Calculated properties

At the r²SCAN level, Na2MgGeTe4 in I-42m shows a magnetic moment per atom of 0.00 μB/atom.

At the r²SCAN level, Li3V2Sb4 in P63/mmc shows a shear modulus μ of 44 GPa and an E of 107 GPa.

At the r²SCAN level, double perovskite Ba2MnMoO6 in Fm-3m shows a largest atomic magnetic moment of 4.13 μ_B, a μ0M of 0.00 T and an energy gain of the FM state over the most stable alternative spin configuration of -23 meV per magnetic atom. In the lab, it shows an ordered moment of 3.87 μB (for Mn, in a non-collinear model, at 1.5 K, by neutron diffraction, on a powder).

At the r²SCAN level, LiZnBO3 in Cc shows a B0 of 90 GPa.

According to HSE, SrLa2Sc2O7 in I4/mmm has an average volume per atom of 14.2 Å³/atom.

At the r2SCAN+rVV10 level, LiGeSbTe3 in P3m1 shows a shear modulus μ of 22 GPa and an E of 56 GPa.

At the r²SCAN level, the (101) surface plane of TaNb3Ni2 in Fmm2 (non-spin-polarized) shows a surface energy γ of 2.68 J m⁻².

At the r2SCAN+U level, Sr2FeAlO6 in Fm-3m shows a B0 of 162 GPa.

At the r²SCAN level, CeSi in Pnma (remark: the magnetic order is undecided) shows a largest atomic magnetic moment of 1.09 μ_B, a μ0M of 0.35 T, a spin polarization ratio at the Fermi energy (absolute value) of 16 % and an energy gain of the FM state over the most stable alternative spin configuration of -2 meV per magnetic atom. Experiment gives it a saturation moment per atom of 0.875 μB (orthorhombic FeB-type, single crystal).

At the r²SCAN level, K3SiTe3 in C2/m shows an average volume per atom of 37.8 Å³/atom. Experiment gives it a volume of 37.13 Å³/atom (diffraction).

According to r²SCAN, the (100) surface plane of half-Heusler MgPtSb has an E_vac − EF of 4.49 eV.

According to r²SCAN, ferroelectric LiNbO3 in R3c has a B0 of 117 GPa. Experimentally, it has a bulk modulus of 112 GPa.

According to HSE, CaB2C2 in I4/mcm has a calculated energy band gap of 1.01 eV.

According to HSE, BaTe2O6 in Cmcm has a calculated energy band gap of 3.37 eV.

At the r2SCAN+DMFT at 600 K, paramagnetic level, Mg2MnF6 in P42/mnm (double counting: following, bands: r2scan, kelvin: 600) shows a largest long-time local moment (z component, paramagnetic DMFT) of 4.93 μ_B and a largest equal-time local moment ⟨m_z²⟩^(1/2) from dynamical mean-field theory (DMFT) of 4.93 μ_B.

At the r²SCAN level, Y2PtZn in P21/m shows a B0 of 82 GPa.

According to r2SCAN+rVV10, Li3P11 in R3 has a formation energy of -0.21 eV per atom.

According to r²SCAN, zinc-blende ZnS in F-43m has a ρ of 4.14 g/cm3 and a cohesive energy of the solid of 3.19 eV per atom. Experimentally, it has a density of 4080 kg/m³ (polycrystal, standard CVD) and a cohesive energy of 3.17 eV per atom (sphalerite).

At the r2SCAN+rVV10 level, Cd4MnTe5 in I-4 shows a largest atomic magnetic moment of 4.37 μ_B, a μ0M of 0.00 T and an energy gain of the FM state over the most stable alternative spin configuration of -5 meV per magnetic atom.

At the GGA-PBEsol level, the (110) surface plane of CeCrN2 in Pnma shows an E_vac − EF of 3.64 eV.

At the r2SCAN+rVV10 level, ScSeS in P-1 shows a formation energy of -1.73 eV per atom.

At the r²SCAN level, Y2CTe in R-3m shows a ρ of 5.88 g/cm3, a ΔE vs. competing phases of 6 meV/atom, a cohesive energy of the solid of 5.62 eV per atom and a DOS at the Fermi level of 0.08 per eV per atom.

According to r2SCAN+rVV10, the (001) surface plane of LiNb6Cl19 in Pmma has a VBM depth below vacuum of 5.86 eV.

According to r²SCAN, the (102) surface plane of TlSr2YCu2O7 in P4/mmm has a surface energy γ of 1.06 J m⁻².